Rb2Mg2PSb (space group P4mm); TPSSh; calculated band gap: 1.86 eV
double perovskite Ba2ZnWO6; HSE06; lattice constant a: 8.120 Å; density: 7.689 g/cm³; mean distance to the nearest neighbour: 2.131 Å; shortest distance from O to its first shell of neighbours: 1.918 Å; longest distance from O to its first shell of neighbours: 2.142 Å; vs experimental value: a = 8.118 Å (diffraction)
orthorhombic HfZr2C (space group #65); LDA; energy of formation: -0.42 eV/atom
rhombohedral MgGeS2 (space group #166); r2SCAN; energy of formation: -0.86 eV/atom
tetragonal RuPb2 (space group #140), external pressure of 1.5 GPa; r2SCAN; volume: 21.5 Å³/atom
monoclinic Mg4PAsI2 (space group #10); LDA; calculated band gap: 0.52 eV
monoclinic LaInGe (space group #12); PBEsol (remark: without LO-TO splitting); top optical phonon: 166 cm-1
Nb4CuSn (space group I422), on the lattice of Nb4CuGa; HSE06; calculated band gap: 0.00 eV
rhombohedral ordered AlAs0.8Sb0.2 (space group #160), at the lattice parameters of Ga5As4Sb; r2SCAN; lowest optical phonon at the zone centre (negative if imaginary): 47.02 cm⁻¹
tetragonal K2BiO3F (space group #107); TPSS (remark: doubtful: the gap is so narrow that the bands may be crossed or inverted); calculated smallest direct gap: 0.642 eV
rhombohedral CsRb2Au3Sb2 (space group #166), at the lattice parameters of CsRb2Au3As2; r2SCAN; lowest optical phonon at the zone centre (negative if imaginary): 30.68 cm⁻¹; mean electronic relative permittivity: 8.318; long-wavelength refractive index (mean over directions): 2.884
MgIn2HfO6 (space group R3); SCAN; mean electron mass: 0.33 m_e
rhombohedral RbCrS2 (space group #160), -2% isotropic strain within the (10-10) plane; r2SCAN; volume: 21.1 Å³/atom
tetragonal Co2AuIn (space group #123); PBEsol; lowest optical phonon at the zone centre (negative if imaginary): 71.48 cm⁻¹
tetragonal ordered HgS0.5Se0.25Te0.25 (space group #121); PBEsol; lowest optical phonon at the zone centre (negative if imaginary): 19.86 cm⁻¹
orthorhombic ordered Mo0.5W0.5 (space group #38); HSEsol; calculated band gap: 0.00 eV
chalcopyrite ZnSnN2, +2% axial strain along [001] at fixed cross-section; r2SCAN; mean distance to the nearest neighbour: 2.074 Å; shortest distance from Zn to its first shell of neighbours: 2.071 Å; longest distance from Zn to its first shell of neighbours: 2.071 Å
rhombohedral InF3 (space group #167); LDA (remark: doubtful: it relaxed to a cell whose proportions differ from the given one's by over 8%); volume: 13.1 Å³/atom; vs experimental value: volume = 15.19 Å³/atom (diffraction)
Ca8Zn3Ag (space group P422); PET-MAD-S 1.6 (machine-learned potential); volume: 31.0 Å³/atom
monoclinic Rb2ThSnS4 (space group #10); r2SCAN (remark: doubtful); hole mass (harmonic mean over directions): 0.567 m_e
trigonal CsRbTeF6 (space group #143), -1% isotropic strain within the (0001) plane; r2SCAN+SOC; calculated band gap: 5.03 eV
tetragonal Au3BiS4 (space group #121); r2SCAN; density of states within about 0.2 eV of the Fermi level: 0.619 states/eV per atom
monoclinic CaMgIn4O8 (space group #6); SevenNet-0+D3(BJ) (machine-learned potential) (remark: doubtful: it relaxed to a cell whose proportions differ from the given one's by over 8%); shear modulus (Hill average): 36.65 GPa; Young's modulus (Hill average): 97.96 GPa; highest zone-centre vibration of the computed cell: 625.3 cm⁻¹; Poisson's ratio (Hill average): 0.337; longitudinal speed of sound in a polycrystal: 5.161 km/s; transverse speed of sound in a polycrystal: 2.562 km/s
V6RhSi (space group Pm-3); r2SCAN (remark: doubtful); electron-phonon coupling constant λ: 1.217; electrons' mean free path at 300 K: 1.230 nm
orthorhombic ScHf2N (space group #65); PBEsol; volume: 17.3 Å³/atom
Mg2Zn3O5 (space group I-4m2), -3% biaxial strain in the (001) plane, other dimensions held; PBEsol; calculated band gap: 1.41 eV; vs experimental value: Zn0.6Mg0.4O (alloy, wurtzite, P63mc): optical gap = 4.35 eV (film, 298 K, direct-gap plot, excitonic edge, barrier layer, optical transmittance)
trigonal ordered Pb2CdSe2.5Te0.5 (space group #164); PBEsol; elastic constant C33: 82.20 GPa; elastic constant C44: 34.81 GPa; Poisson's ratio (Hill average): 0.300; longitudinal speed of sound in a polycrystal: 3.375 km/s; transverse speed of sound in a polycrystal: 1.803 km/s; elastic Debye temperature: 199.8 K
tetragonal SrPb2Bi (space group #123), +1.6% isotropic strain within the (110) plane; sX-LDA (remark: doubtful); density of states within about 0.2 eV of the Fermi level: 0.510 states/eV per atom
tetragonal ScSnTe (space group #129), external pressure of 4 GPa; r2SCAN-L; volume: 23.9 Å³/atom
monoclinic ordered Sn0.5Ge0.25Si0.25 (space group #5); rev-vdW-DF2; energy of formation: 0.07 eV/atom
tetragonal Mg3Au2Ag (space group #123); PBEsol (remark: without LO-TO splitting); top optical phonon: 267 cm-1
rhombohedral LaMnCo2 (space group #166); r2SCAN; net moment: 1.50 μB/atom